Simulation summary

formula  symmetry  system  method  remark  result  experiment
zinc-blende GaP  F-43m  -  DFT (r2SCAN)  -  VRH Poisson's ratio 0.233; empirical Vickers hardness estimate 8.670 GPa; longitudinal wave velocity of the polycrystalline aggregate 6.319 km/s; aggregate shear-wave velocity V_S 3.726 km/s; Debye temperature Θ_D from the average sound velocity 451.2 K  Poisson's ratio = 0.31 (single crystal), Knoop hardness = 9.45 GPa (25 g load, varies by ±1550 MPa with indenter orientation), longitudinal speed of sound = 6.3 km/s, transverse speed of sound = 3.75 km/s, Debye temperature = 445 K (cubic, 300 K)
Mg-In compound MgIn3  #221  -  DFT-PBEsol  -  frequency of the lowest Γ-point optical mode (negative values denote imaginary frequencies) 70.44 cm^-1  -
SiO2  P6222  +3% biaxial strain in the (0001) plane, other dimensions held  optB88-vdW  -  calculated VBM–CBM gap 5.2 eV  unstrained SiO2 (quartz, P3121): band gap = 9.0 eV (approximate)
zirconium titanium telluride (ZrTiTe4)  -  sheet, +0.75% biaxial strain in its plane  DFT-PBEsol  -  calculated VBM–CBM gap 0.0 eV  -
lanthanum lutetium titanium oxide (LaLuTi2O6)  #121  -  DFT (LDA)  doubtful: it includes the strain energy of another functional's geometry  ΔH_f -3.5 eV atom⁻¹  -
alpha-cobalt metal  #194  -  DFT-PBEsol  -  atomic volume 10 Å³/atom  volume = 11.07 Å³/atom (diffraction)
niobium(IV) oxide  #62  on the lattice of VO2  DFT-PBEsol  -  average DOS within approximately ±0.4 eV of the Fermi level 0.284 states/eV per atom  -
rutile ruthenium oxide  -  -  DFT-PBE  -  atomic volume 11 Å³/atom  volume = 10.45 Å³/atom (diffraction)
Ge2SSe  #11  +3% shear strain between [100] and [010]  DFT (LDA)  doubtful  electron band mass 0.19 m_e  -
tulameenite (CuPt2Fe)  -  -  DFT-PBE  not the ground state  average DOS within approximately ±0.2 eV of the Fermi level 0.739 states/eV per atom; Fermi-surface average of v_F 3.709 10⁵ m/s; spin polarization near E_F -58.74 %; highest spin magnetic moment among all atomic sites 3.082 Bohr magnetons  -
Li2NbSbO6  R3  -  HSE06@PBE  -  calculated lowest direct band-gap energy E_dir 4.754 eV  -
cubic lead zirconium oxide  -  -  revTPSS  -  atomic volume 14 Å³/atom  PbZrO3 (Pbam): volume = 14.27 Å³/atom (100 K, diffraction)